{"formula": "BaMnCoAs2", "sg": "I-4m2", "xc": "DFT-LDA", "remark": "doubtful", "formation energy [eV per atom]": -0.65}
{"formula": "HfW2N3", "sg": "P2/m", "xc": "GGA-PBEsol", "volume [Å³ per atom]": 10.5}
{"formula": "ordered Ge0.5Si0.5O2", "sg": "Cmmm", "case": "+1.5% [100] uniaxial strain, lateral dimensions fixed", "xc": "PBE0@PBE", "calculated smallest direct gap [eV]": 5.639}
{"formula": "MgCu3O4", "sg": "P3m1", "xc": "GGA-PBEsol", "volume [Å³ per atom]": 11.3}
{"formula": "PtPd2Ni3Si3", "sg": "Pm", "case": "(001) biaxial strain, ε = +1%", "xc": "GGA-PBE", "lattice constant a [Å]": 6.349, "lattice constant b [Å]": 3.433, "lattice constant c [Å]": 6.267, "density [g/cm³]": 9.289, "mean distance to the nearest neighbour [Å]": 2.359, "shortest distance from Pd to its first shell of neighbours [Å]": 2.310}
{"formula": "TiGeO4", "sg": "F-43m", "xc": "GW (G0W0@PBE)", "calculated smallest direct gap [eV]": 6.879}
{"formula": "VSe2", "sg": "P-3m1", "xc": "PBE+D3(BJ)", "remark": "not the ground state; doubtful", "density of states at the Fermi level [states/eV per atom]": 0.624, "mean Fermi velocity [10⁵ m/s]": 3.463}
{"formula": "WMn", "sg": "Pm-3m", "xc": "PW91", "remark": "not the ground state", "calculated band gap [eV]": 0.00}
{"formula": "Pb2FeTaO6", "sg": "Fm-3m", "case": "spins ferromagnetic", "xc": "vdW-DF", "largest spin moment on one atom [μB]": 4.057, "experiment": "Pb2FeTaO6 (alloy, R3m): ordered moment 3.08 μB (for Fe, 10 K, neutron powder diffraction)"}
{"formula": "ordered AgCl0.5Br0.5", "sg": "R-3m", "xc": "PBE0@PBE", "calculated band gap [eV]": 2.84}
{"formula": "orthorhombic dibarium silicate", "sg": "Pnma", "case": "pressure: 2 GPa", "xc": "rigid-ion Morse (force field)", "volume [Å³ per atom]": 16.0, "experiment": "Ba2SiO4 (Pnma) at ambient pressure: volume 15.84 Å³/atom (diffraction)"}
{"formula": "tungsten hemicarbide", "sg": "Pnnm", "xc": "PW91", "remark": "doubtful: it includes the strain energy of another functional's geometry", "formation energy [eV per atom]": -0.06, "experiment": "W2C (phase not stated): formation enthalpy -6.3 kcal/mol (298 K, combustion calorimetry)"}
{"formula": "nickel", "sg": "Im-3m", "xc": "GGA-PBEsol", "density of states within about 0.2 eV of the Fermi level [states/eV per atom]": 1.707, "mean Fermi velocity [10⁵ m/s]": 2.582, "spin polarisation near the Fermi level [%]": -66.39, "largest spin moment on one atom [μB]": 0.576, "energy relative to the fcc structure [meV/atom]": 107.8, "experiment": "Ni (Fm-3m): ordered moment 0.6 μB (for Ni, reduced to saturation at 0 K)"}
{"formula": "ditantalum pentoxide", "sg": "Cmmm", "xc": "SevenNet-l3i5 (machine-learned potential)", "volume [Å³ per atom]": 14.2, "experiment": "Ta2O5 (Pmmm): volume 12.73 Å³/atom (diffraction)"}
{"formula": "TaMoN", "sg": "P3m1", "xc": "TPSS", "volume [Å³ per atom]": 12.9, "experiment": "TaMoN (P4/nmm): volume 12.34 Å³/atom (diffraction)"}
{"formula": "AlBN2", "sg": "P3m1", "xc": "GGA-PBEsol", "remark": "without LO-TO splitting", "highest zone-center phonon [cm⁻¹]": 1020}